First-principles data

| compound | space group | system | theory | remark | result | expt. |
|---|---|---|---|---|---|---|
| TiO2 | #62 | (010) surface plane, 3.7 Å slab | revPBE | - | CBM depth below vacuum 4.20 eV | TiO2 (phase not stated): electron affinity 4.2 eV (approximate, solar cell photoanode) |
| Sn3S4Se2 | - | sheet | DFT (PBEsol) | - | cell parameter a 3.700 Å; length of lattice vector b 19.20 Å; z_max − z_min of the atomic positions 3.111 Å | - |
| Heusler AlMn2V | #225 | substitutional In on the Al site (In_Al), on 1 of 8 sublattice sites | AM05 | doubtful | DOS within ~0.4 eV of EF 0.730 states/eV per atom; spin polarisation near the Fermi level -74.00 %; total spin magnetic moment of the cell 15.91 μB; maximum local spin moment 1.386 μB | - |
| AlTi2C MAX phase | - | neutral Al-on-Ti antisite defect (Al_Ti), vs. pure elements, 32 atoms/cell | r2SCAN meta-GGA | - | energy of formation 1.86 eV | - |
| AlIn2Sc2N5 | #160 | substitutional Sn on the In site (Sn_In) (site 2 of 2), 25% Sn substitution | DFT (PBEsol) | - | cell parameter a 3.164 Å; lattice parameter c 38.92 Å; average bond length at the dopant site (6 nearest neighbors) 2.256 Å; ΔV/V (per-atom volumes) 0.704 % | - |
| Al2NP | #160 | (11-20) surface plane, 3.4 Å slab | PBE+D3(BJ) | - | ionization potential 5.74 eV | - |
| InS | #194 | 2D slab, 4 monolayers | HSE06@PBE | - | calculated band-gap energy 1.79 eV | bulk InS (Pnnm): band gap 1.9 eV (single crystal, 300 K, optical measurements) |
| Zr3HfO8 | #121 | - | r2SCAN meta-GGA | doubtful: it includes the strain energy of another functional's geometry | excess enthalpy over a mechanical mixture of P42/nmc ZrO2 and P42/nmc HfO2 0.799 meV per atom | - |
| B20 FeSi | - | substitutional Co on the Fe site (Co_Fe), on 1 of 16 sublattice sites | DFT (PBEsol) | - | total spin magnetic moment of the cell 1.001 μB; maximum local spin moment 0.286 μB | - |
| GeSnSSe | R3m | (11-20) surface, 8.0 Å film | DFT (PBEsol) | - | surface energy γ 0.27 J/m2 | - |
| Sb2Se3 | #62 | 2D slab, 1-layer slab | r²SCAN+rVV10 | - | ionization potential 5.35 eV | Sb2Se3 (orthorhombic, Pbnm setting, Pnma): ionisation energy 5.13 eV ((100) face, XPS valence band edge and secondary electron cut-off) |
| Zn2Cu5 | #166 | - | PET-OMat-S (machine-learned potential) | - | lowest zone-centre optic mode frequency (negative when imaginary) 45.36 1/cm | - |
| Co2Sb | #129 | (100) surface plane, 9.3 Å slab | DFT (PBEsol) | - | magnetic moment per atom 0.67 μB per atom | - |
| Be4Se3S | #215 | - | DFT-LDA | - | atomic volume 15.8 Å3/atom | - |
| Al6Ag | #148 | - | EAM (force field) | - | modulus of rigidity (Hill average) 26.16 GPa; Young's modulus E in the Hill approximation 71.48 GPa; elastic stiffness coefficient c11 125.6 GPa; elastic stiffness coefficient c12 71.84 GPa; elastic stiffness coefficient c13 69.06 GPa; elastic stiffness coefficient c33 130.3 GPa | - |
| K2PtCl6-type WRb2Cl6 | - | - | DFT (PBE) | doubtful: it includes the strain energy of another functional's geometry | E_form -1.54 eV/atom | formation enthalpy -1429 kJ/mol (single crystal, 298 K) |
| SnGeSi | C2/m | (100) surface, 6.2 Å film, hydrogen-capped | DFT (PBE) | - | CBM depth below vacuum 3.70 eV | - |
| AlGa5P6 | #156 | substitutional Sn on the Ga site (Sn_Ga) (site 3 of 5), 20% Sn substitution | HSE06 hybrid DFT | doubtful | calculated largest spacing between adjacent energy levels near the Fermi level 0.470 eV; total spin magnetic moment of the cell 1 μB | - |
| TiZrPb2O6 | #25 | substitutional Cl on the O site (Cl_O) (next to 2 Ti), on 1 of 24 sublattice sites | DFT (PBEsol) | doubtful | total spin magnetic moment of the cell 0.111 μB; maximum local spin moment 0.028 μB | - |
| NiZnRb2Cl6 | #147 | neutral Cl vacancy (V_Cl), calculated in a cell of 30 atoms | BLYP | - | calculated ε(lowest unoccupied) − ε(highest occupied) 0.027 eV | - |
| TiSiC2 | P63mc | Zr substituting for Ti, 1 in 8 | SCAN | doubtful: it includes the strain energy of another functional's geometry | energy of substitution 0.60 eV | - |
| Si6CN7 | #6 | dopants on nearby sites | DFT-LDA | doubtful: the moment doesn't fit the electron count, so bands are partly filled on this k-mesh | total spin magnetic moment of the cell 1.508 μB; maximum local spin moment 0.351 μB | - |
| Mg3ZnO4 | R-3m | (11-20) surface, 7.5 Å film | r2SCAN meta-GGA | - | ionization potential 4.76 eV | - |
| TiMg2SiO6 | #146 | - | rigid-ion Morse (force field) | - | atomic volume 9.9 Å3/atom | - |